Computed values

crystal, space group, system, theory, remark, result, lab value
Sr2MgB2S6, C2/m, "neutral Sr vacancy, 33-atom cell", HSE06@PBE, -, computed widest band gap in the vicinity of the Fermi level 2.921 eV; computed energy gap between occupied and unoccupied states 2.921 eV, -
rhombohedral Pb₂SSe, "R3̄m, No. 166", -, DFT-PBEsol, -, computed widest band gap in the vicinity of the Fermi level 0.314 eV; computed energy gap between occupied and unoccupied states 0.314 eV, "PbS0.5Se0.5 (alloy, Fm-3m): band gap 0.33 eV (300 K)"
monoclinic NaReO₄, "C2/c, No. 15", -, DFT (LDA), -, computed widest band gap in the vicinity of the Fermi level 3.463 eV; computed energy gap between occupied and unoccupied states 3.463 eV, -
WMoS4, P-3m1, "Re substituting for Mo, 1 in 8", hybrid DFT (HSE06), doubtful, computed widest band gap in the vicinity of the Fermi level 0.531 eV; total spin magnetic moment of the cell 1 μB; maximum local spin moment 0.327 μB, "undoped WMoS4 (alloy, P63/mmc): band gap 1.4 eV (photoluminescence at ambient conditions)"
NaGaSi₂O₆ clinopyroxene, -, "substitutional Zn on the Ga site (ZnGa), 1 out of 4", DFT-PBE, "doubtful: a missing or small moment may come from starting with too little spin, or none", computed widest band gap in the vicinity of the Fermi level 4.428 eV; computed energy gap between occupied and unoccupied states 0.000 eV, -
monoclinic In₃GaSe₄, "Pm, No. 6", -, rev-vdW-DF2, -, computed widest band gap in the vicinity of the Fermi level 0.223 eV; computed energy gap between occupied and unoccupied states 0.223 eV, -
rhombohedral Sr₂Hf₇O₁₆, "R3̄, No. 148", "substitutional Sc on the Hf site (ScHf) (6-fold site), 1 out of 7", DFT-PBE, "doubtful: the moment doesn't fit the electron count, so bands are partly filled on this k-mesh", computed widest band gap in the vicinity of the Fermi level 4.445 eV; computed energy gap between occupied and unoccupied states 0.000 eV, -
rhombohedral NaBiTi₂O₆, "R3, No. 146", -, DFT (r2SCAN), -, computed widest band gap in the vicinity of the Fermi level 3.096 eV; computed energy gap between occupied and unoccupied states 3.096 eV, "Na0.5Bi0.5TiO3 (alloy, R3c): optical gap 3.03 eV (ceramic, direct-gap Tauc extrapolation, UV-visible Tauc plot)"
Sn3GeSi2N8, Pm, -, hybrid DFT (HSE06), -, computed widest band gap in the vicinity of the Fermi level 2.520 eV; computed energy gap between occupied and unoccupied states 2.520 eV, -
monoclinic Si₅GeN₈, "Pm, No. 6", -, DFT-PBE, -, computed widest band gap in the vicinity of the Fermi level 3.931 eV; computed energy gap between occupied and unoccupied states 3.931 eV, -
tetragonal GeSe₂, "I4̄2d, No. 122", "substitutional Cl on the Se site (ClSe), 1 out of 16", hybrid DFT (HSE06), -, computed widest band gap in the vicinity of the Fermi level 1.192 eV; computed energy gap between occupied and unoccupied states 0.682 eV; total spin magnetic moment of the cell 1 μB; maximum local spin moment 0.130 μB, "undoped GeSe2 (amorphous): optical gap 2.18 eV (298 K, Tauc gap)"
triclinic BiI, "P1̄, No. 2", -, HSE06@PBE, -, computed widest band gap in the vicinity of the Fermi level 0.905 eV; computed energy gap between occupied and unoccupied states 0.905 eV, BiI (C2/m): band gap 0.14 eV (ARPES on cleaved)
triclinic Na₅H₇Se₄O₁₈, "P1̄, No. 2", -, DFT-PBEsol, -, computed widest band gap in the vicinity of the Fermi level 3.314 eV; computed energy gap between occupied and unoccupied states 3.314 eV, -
trigonal Mo₂SSe₂Te, "P3m1, No. 156", "substitutional Cl on the Te site (ClTe), +1.6% (0001) epitaxial strain, dopant fraction 1/4", r²SCAN+rVV10, -, computed widest band gap in the vicinity of the Fermi level 0.222 eV; computed energy gap between occupied and unoccupied states 0.000 eV, -
orthorhombic Al₂Se₂ClBr, "Pmm2, No. 25", "substitutional O on the Br site (OBr), biaxially strained by -1.2% in the ordered crystal's own (001) plane, 1 out of 4", PBE+D3, -, computed widest band gap in the vicinity of the Fermi level 1.039 eV; computed energy gap between occupied and unoccupied states 0.000 eV, -
cristobalite-type BAsO₄, -, -, PBEsol+D3(BJ), -, computed widest band gap in the vicinity of the Fermi level 4.634 eV; computed energy gap between occupied and unoccupied states 4.634 eV, -